C14H14B2CuN2O8S4 (P-1): calculated and measured properties

### Volume
| source | value | notes |
|---|---|---|
| r²SCAN+rVV10 | 10.69 Å³/atom | calculated |
| measured | 11.39 Å³/atom | 298 K, diffraction |